Computed values

Experiment gives Co2FeSn (Fm-3m) a saturation moment per atom of 1.295 μB (film, 5 K, magnetometry). When Heusler Co₂FeSn [Fm3̄m] is calculated with OFR2, the magnetic moment is 1.5 μB per atom.
When Cd3Ga2As2Se2S [Cm] is calculated with r²SCAN, the electronic permittivity by r2SCAN is 8.24.
When the (110) surface of InGeTe2 [P21/c] is calculated with r2SCAN+rVV10 (remark: perhaps lowered by a distortion), the surface energy is 0.2 J/m².
When B₂Be₂O₅ [Ima2] is calculated with r²SCAN, the magnetic moment is 0.0 μB per atom.